DFT results

Q: What does vdW-DF3-opt2 give for Ga₂Co [P4/mmm]?
A: The volume per atom is 15 Å3/atom.

Task: estimate the HISS result for Ag₂SrTe₂ [I4/mmm] (remark: without LO-TO splitting).
Answer: ω_max(Γ) 132 1/cm

Q: What does DFT-r2SCAN give for Rb2CuNiF6 [Fm-3m]?
A: The magnetic moment per atom is 0.2 μ_B/atom.

Q: What does DFT-PBEsol give for RbCsBrI [P4/mmm] (-3% uniaxial strain along [100], other dimensions held) (remark: without LO-TO splitting)?
A: The ω_max(Γ) is 95 1/cm.

Q: What does PET-OMat-S (machine-learned potential) give for Sc₄As₃N [Pm3̄m]?
A: The lowest zone-centre optic mode frequency (negative when imaginary) is -274.4 1/cm.

Task: estimate the PET-MAD-S 1.6 (machine-learned potential) result for PbTlI₃ [Cmcm] (+2.4% biaxial strain in the (001) plane).
Answer: strain energy 3.977 meV per atom and average in-plane stress (tensile positive) 0.617 GPa

Task: estimate the DFT-r2SCAN result for Cs3RbOI2 [Immm] (+1% biaxial strain in the (001) plane).
Answer: volume per atom 46 Å3/atom

Q: What does DFT-r2SCAN give for Al₂Ag₂S₃Te [C2] (-0.8% uniaxial strain along [001]) (remark: doubtful)?
A: The harmonic average of the effective mass of holes over crystal directions is 1.378 m0.

Q: What does vdW-DF-C09 give for In₃Ni₃Pd₂ [P6̄2m]?
A: The N(E) within ~0.2 eV of E_F is 0.492 states/eV per atom.

Task: estimate the HSE12s result for Co₄Fe₄SiGe₃ [Cm] (remark: doubtful: the cells may be in different spin or electronic states, so their differences needn't come from the stated change).
Answer: N(E) within ~0.4 eV of E_F 0.201 states/eV per atom and spin polarisation in the vicinity of the Fermi level 7.54 %

Q: What does PET-OMat-S (machine-learned potential) give for Sn₃GeSi₈ [Cm] (-2.25% uniaxial strain along [001])?
A: The strain energy is 3.202 meV per atom and the longitudinal stress in uniaxial tension (+) or compression (−) is -1.745 GPa.

In the lab, GeO2 (P42/mnm) shows a volume of 9.23 Å³/atom (diffraction).
Q: What does r²SCAN+D3(BJ) give for alpha-PbO2-type GeO₂?
A: The volume per atom is 9 Å3/atom.

Q: What does MACE-MPA-0 (machine-learned potential) give for RhFeLa₂Ge₄ [Amm2]?
A: The compression modulus is 81 GPa.

Task: estimate the DFT-HSE06 result for Zn₄HgTe₅ [R3m] (+2% uniaxial strain along [0001]).
Answer: computed minimum direct band gap 1.160 eV

Q: What does LDA+SOC give for AuAgCs₂S₂ [P6̄m2] (remark: doubtful: the gap is so narrow that the bands may be crossed or inverted)?
A: The computed band-gap energy is 0.1 eV.

Q: What does MACE-MPA-0 (machine-learned potential) give for IrPb2 [C2/m]?
A: The lowest zone-centre optic mode frequency (negative when imaginary) is 49.45 1/cm.

Task: estimate the DFT-PBEsol result for WNbTaHfSi₂ [Ama2].
Answer: volume per atom 16 Å3/atom

Q: What does B3PW91 give for CuS2O7 [P-1] (at 3 GPa)?
A: The computed band-gap energy is 3.9 eV.

When unstrained Ni (fcc, Fm-3m) is measured, the ordered moment is 0.6 μB (for Ni, 0 K, neutron diffraction).
Q: What does BLYP give for Ni [Fm3̄m] (-1.5% uniaxial strain along [111])?
A: The N(E) within ~0.2 eV of E_F is 1.662 states/eV per atom, the average band velocity magnitude at E_F is 2.795 10⁵ m/s, the spin polarisation in the vicinity of the Fermi level is -80.29 % and the largest local magnetic moment (spin contribution) is 0.616 μ_B.

Q: What does PET-OMAD-S (machine-learned potential) give for ZnSr₄ [I4/mmm] (remark: without LO-TO splitting)?
A: The ω_max(Γ) is 113 1/cm.

Q: What does DFT-r2SCAN give for D022 Al₃Ta [I4/mmm]?
A: The stiffness matrix element C13 is 60.38 GPa, the stiffness matrix element C33 is 302.2 GPa, the stiffness matrix element C44 is 117.0 GPa, the Voigt-Reuss-Hill Poisson ratio ν_VRH is 0.183, the polycrystalline longitudinal elastic wave velocity v_l is 6.541 km/s and the aggregate shear-wave velocity V_S is 4.076 km/s.

Q: What does rev-vdW-DF2 give for VNb₃Se₁₀ [Pm] (-1% biaxial strain in the (001) plane)?
A: The computed band-gap energy is 0.0 eV.

Task: estimate the r²SCAN+SOC result for Ga₃Cu₃Ag [I4mm] (on the lattice of AgCu3Al3) (remark: doubtful).
Answer: N(E) within ~0.2 eV of E_F 0.267 states/eV per atom

Task: estimate the MN15-L result for CIN [R3m] (at 1 GPa).
Answer: computed minimum direct band gap 4.941 eV

Task: estimate the r²SCAN-L result for PtCu3Al6 [P3m1].
Answer: N(E) within ~0.2 eV of E_F 0.280 states/eV per atom

Q: What does MACE-MPA-0 (machine-learned potential) give for LiGeBiTe₃ [P3m1]?
A: The volume per atom is 29 Å3/atom.

Task: estimate the DFT-PBEsol result for Ag₂K₂Rb₂AsP [P1] (P1 order with 50% unlike pairs).
Answer: volume per atom 30 Å3/atom

Q: What does GW (G0W0 from PBEsol) give for C₅H₁₀N₂O₅ [C2/c] (at 1.5 GPa)?
A: The computed band-gap energy is 7.8 eV.

Measurements on Mg2Si (Fm-3m) find a volume of 21.22 Å³/atom (diffraction).
Q: What does PET-OMat-S (machine-learned potential) give for Mg2Si [Fm-3m]?
A: The volume per atom is 22 Å3/atom.

Q: What does EAM (force field) give for AgTi₂ [I4/mmm]?
A: The volume per atom is 18 Å3/atom.

Task: estimate the DFT-HSE06 result for CdCu₇ [Fm3̄m] (at 5 GPa).
Answer: computed band-gap energy 0.0 eV

Task: estimate the DFT-PBEsol result for AlInN₂ [C2/m].
Answer: harmonic average of the effective mass of holes over crystal directions 0.577 m0